MACE-MPA-0 (machine-learned potential) gives tetragonal TiWTe₈ (P422) a mean atomic volume of 29 Å³/atom.
PBE0 predicts that TiSiO4 (I-4) has a calculated minimum direct energy gap of 6.874 eV.
MACE-MPA-0 (machine-learned potential) gives tetragonal SrNbRu₂Si₂ (P4mm) an E_form of -0.4 eV atom⁻¹.
PET-OMat-S+D3(BJ) (machine-learned potential) predicts that rock-salt AgBr (Fm-3m) has a mean atomic volume of 23 Å³/atom. In the lab, it shows a volume of 24.04 Å³/atom (diffraction).
DFT (LDA) gives tetragonal LiBa₂LaTi₄O₁₂ (I4/mmm) (remark: doubtful) a directional harmonic mean hole mass ⟨1/mh*⟩⁻¹ of 2.436 m_0.
DFT-PBE predicts that rhombohedral Al₄C₃ (biaxial ε∥ = +3.6%, (112̄0) plane) (remark: doubtful) has a directional harmonic mean hole mass ⟨1/mh*⟩⁻¹ of 0.630 m_0.
DFT-PBEsol predicts that monoclinic ordered Sc₀.₅In₀.₅N (C2/m) has an E_form of -0.9 eV atom⁻¹.
DFT-PBEsol gives Hf3V3Al6C10 (P-3m1) (-1.5% biaxial strain in the (0001) plane) a calculated bandgap energy of 0.0 eV.
SevenNet-l3i5 (machine-learned potential) predicts that orthorhombic SrPbRu₂O₆ (Pmn2₁) has a mean atomic volume of 13 Å³/atom.
SevenNet-0 (machine-learned potential) gives monoclinic HfGeSi₂O₈ (Pm) an E_form of -2.5 eV atom⁻¹.
PET-MAD-S 1.6 (machine-learned potential) predicts that orthorhombic TaTi₃Si₂Ge₂ (Pmmm) has an E_form of -0.4 eV atom⁻¹.
DFT-PBE gives KHg2 (Imma) (+2.4% uniaxial strain along [100]) a calculated bandgap energy of 0.0 eV. In experiments on unstrained KHg2 (Imma), the band gap is 0 eV (a metal, no gap).